Computed values

When monoclinic HgNa₂S₂Se₂Sn [C2, no. 5] is calculated with SevenNet-0 (machine-learned potential), the shear modulus (VRH average) is 7.30 GPa, the polycrystalline Young's modulus (Hill) is 20.06 GPa, the highest Γ-point phonon frequency of the simulation cell is 316.8 cm^-1, the ΔE_mix vs. I-4 Na₂HgSnSe₄ and I-4 Na₂HgSnS₄ is 1.282 meV atom⁻¹, the polycrystalline Poisson's ratio ν (Hill average) is 0.375 and the longitudinal sound velocity vl (polycrystalline) is 2.989 km s⁻¹.
We ran r2SCAN meta-GGA on orthorhombic CaGa₂PtSn [Fmm2, no. 42] and found that its density of states N(E) averaged over approximately EF ± 0.4 eV is 0.344 states/eV per atom and its highest Γ-point phonon frequency of the simulation cell is 218.1 cm^-1.
When tetragonal Ba₂IrNZn [P4/mmm, no. 123] (under uniaxial strain of +2% in the [110] direction) is calculated with HSE06 hybrid DFT, the density of states N(E) averaged over approximately EF ± 0.2 eV is 0.427 states/eV per atom, the E(ε) − E(0) is 1.057 meV atom⁻¹ and the uniaxial stress σ (positive in tension) is 0.739 GPa.
When orthorhombic Au₄EuLaPd₆ [Immm, no. 71] is calculated with HISS, the computed energy gap is 0.00 eV.
We ran PET-OMat-S (machine-learned potential) on orthorhombic Ag₂CuIr₃Sc₆ [Immm, no. 71] and found that its shear modulus (VRH average) is 42.75 GPa, its polycrystalline Young's modulus (Hill) is 114.6 GPa, its highest Γ-point phonon frequency of the simulation cell is 271.4 cm^-1, its ΔE_mix vs. Fm-3m Sc₂IrCu and Fm-3m Sc₂IrAg is -0.106 meV atom⁻¹, its polycrystalline Poisson's ratio ν (Hill average) is 0.341 and its longitudinal sound velocity vl (polycrystalline) is 4.501 km s⁻¹.
When cubic MnNb₂Ru [Fm-3m, no. 225] is calculated with DFT (PBEsol), the mean Fermi speed is 3.061 10⁵ m/s, the shear modulus (VRH average) is 68.42 GPa, the polycrystalline Young's modulus (Hill) is 188.0 GPa, the elastic modulus C11 is 336.4 GPa, the elastic modulus C12 is 204.0 GPa and the elastic modulus C44 is 69.95 GPa.
When Hf2SnN [R3m] is calculated with PET-OMat-S (machine-learned potential), the lowest optical-branch frequency at the BZ center (negative for an imaginary mode) is 84.08 cm^-1.
We ran HISS on rhombohedral Al₃InSb₄ [R3m, no. 160] (in the GaAl₃Sb₄ lattice) and found that its computed smallest direct gap is 1.863 eV.
We ran r²SCAN+D4 on tetragonal Al₄Ga₃Sr [P4/mmm, no. 123] and found that its ΔHf is -0.23 eV per atom.
When BaSrAuO2I [C2/m] is calculated with DFT (PBEsol), the shear modulus (VRH average) is 15.73 GPa, the polycrystalline Young's modulus (Hill) is 42.32 GPa, the highest Γ-point phonon frequency of the simulation cell is 586.9 cm^-1, the ΔE_mix vs. R-3m Ba₂AuO₂I and R-3m Sr₂AuO₂I is 4.868 meV atom⁻¹, the polycrystalline Poisson's ratio ν (Hill average) is 0.345 and the longitudinal sound velocity vl (polycrystalline) is 3.272 km s⁻¹.
When triclinic Cs₃Pd₂RbSeTe₃ [P1, no. 1] is calculated with r2SCAN meta-GGA (remark: doubtful: the k-mesh, or the interpolation on it, may be too coarse), the total (electronic + ionic) dielectric constant is 9.8.
We ran GFN1-xTB (tight binding) on rhombohedral OTi₃ [R-3c, no. 167] and found that its volume per atom is 14.0 Å3/atom. Experiment gives OTi3 (P-31c) a volume of 13.72 Å³/atom (diffraction).